Simulation summary

DFT (PBE) gives NaBaGdTe₃ in Cmcm a calculated VBM–CBM gap of 0.77 eV.
r2SCAN+U gives BaGd₂NiO₅ in Immm a cell volume per atom of 14.1 A^3/atom. In experiments on it, the volume is 14.07 Å³/atom (diffraction).
hybrid DFT (HSE06) predicts that LiSc₂NbO₆ in Pmn2₁ has a calculated direct band gap of 4.97 eV.
DFT (PBE) gives Zr5Ga3 in P63/mcm an E_form of -0.51 eV/atom.
DFT (r2SCAN) predicts that MnFe₃Ge₂ in P6̄2m has a maximum magnetic moment on an individual atom of 3.38 μ_B, a saturation magnetic polarisation Js of 1.47 T, an unsigned degree of spin polarisation at EF of 3 % and a lowest energy among non-FM spin configurations, referenced to FM of 101.5 meV per magnetic atom.
rev-vdW-DF2 predicts that ThOS in P4/nmm has an E_form of -3.22 eV/atom.
r2SCAN+rVV10 gives fluorite-type BaCl₂ an E_form of -3.01 eV/atom. In the lab, BaCl2 (Pnma) shows a formation enthalpy of -2.954 eV/atom (298 K).
r2SCAN+U predicts that K2NiRhO6 in C2/c has a ρ of 3.90 g/cm³ and an energy relative to competing phases of 59 meV atom⁻¹.
DFT (PBE) gives Ba₂EuI₄Cl₂ in Cc a magnetic moment of 0.78 μ_B/atom.
DFT (r2SCAN) predicts that Re₂Ni₃Si in P6₃/mmc has a shear modulus μ of 150 GPa and an E-modulus of 388 GPa.
DFT (r2SCAN) predicts that AcMn₂Ge₂ in I4/mmm has an E_form of -0.61 eV/atom.
r2SCAN+rVV10 predicts that Na2Mn3O4 in C2/m has a ρ of 3.89 g/cm³, an energy relative to competing phases of 136 meV atom⁻¹ and a cohesion energy of 4.42 eV/atom.
r2SCAN+U+rVV10 gives CuTiCl6 in P-421m (remark: the magnetic order is undecided) a magnetic moment of 0.12 μ_B/atom.
hybrid DFT (HSE06) gives Ba3Mg2Sb2Te2 in R-3m a cell volume per atom of 37.3 A^3/atom.
r2SCAN+rVV10 gives CsIBr in I4/mmm a cell volume per atom of 47.0 A^3/atom.
DFT (r2SCAN) gives VCrH2 in C2/m a ρ of 5.34 g/cm³, an energy relative to competing phases of 105 meV atom⁻¹, a cohesion energy of 3.31 eV/atom and an electronic DOS g(EF) of 0.12 per eV per atom.
DFT (PBE) gives Mn₆Pt₂N in P4/mmm a maximum magnetic moment on an individual atom of 3.27 μ_B, a saturation magnetic polarisation Js of 0.00 T, an unsigned degree of spin polarisation at EF of 0.0 % and a lowest energy among non-FM spin configurations, referenced to FM of -292 meV per magnetic atom.
derived from a Pourbaix diagram (r2SCAN+rVV10, with tabulated energies of ions and oxides) gives ilmenite-type MnSnO₃ a maximum Pourbaix decomposition energy per Mn atom at pH 0 from 1.23 to 1.8 V of 2.90 eV.
r2SCAN+rVV10 predicts that RbICl4 in I4/mcm has an E_form of -1.03 eV/atom.
r2SCAN+U gives NaCrO2(SO4) in P21/m a magnetic moment of 0.00 μ_B/atom.
r2SCAN fit to orders predicts that CoF₃ in C2/c (transition: Néel) has a Curie–Weiss temperature ΘCW from exchange parameters fitted to magnetic orderings of -689 K, a spin-wave bandwidth from exchange constants fitted to magnetic orderings of 83 meV and a magnon velocity from energy mapping of 26.6 km s⁻¹.
r2SCAN+rVV10 gives La₂Nd₃Ta₅O₂₀ in Cmc2₁ (remark: 4f moments left out) a magnetic moment of 0.00 μ_B/atom.
DFT (PBE) predicts that YbAu4 in I4/m has a ρ of 16.27 g/cm³, an energy relative to competing phases of 9 meV atom⁻¹, a cohesion energy of 3.27 eV/atom and an electronic DOS g(EF) of 0.73 per eV per atom.
DFT (r2SCAN) predicts that Ca₃VN₃ in Cmcm has a bulk modulus K of 94 GPa.
DFT (r2SCAN) predicts that EuGeSi in I4₁md has an E_form of -0.56 eV/atom.
DFT (r2SCAN) gives Rh₅Be₄Ge in R3̄m a calculated VBM–CBM gap of 0.00 eV.
DFT (PBE) gives CsRb₂Tl₃Bi₂ in Cmcm an E_form of -0.27 eV/atom.
DFT (r2SCAN) gives Er₂Mo₂C₃ in C2/m (remark: 4f moments left out) a magnetic moment of 0.00 μ_B/atom.
r2SCAN+U predicts that NaCoF₆ in R3̄m has a maximum magnetic moment on an individual atom of 1.52 μ_B, a saturation magnetic polarisation Js of 0.00 T and a lowest energy among non-FM spin configurations, referenced to FM of -4 meV per magnetic atom.
r2SCAN0 predicts that HgHfF₆ in R3̄ has a calculated VBM–CBM gap of 7.02 eV.
r2SCAN+U predicts that FeVO₃ in P1̄ has a cell volume per atom of 11.1 A^3/atom.
r2SCAN+rVV10 predicts that K₂BeP₂ in Cmc2₁ has a ρ of 2.19 g/cm³, an energy relative to competing phases of 28 meV atom⁻¹ and a cohesion energy of 3.12 eV/atom.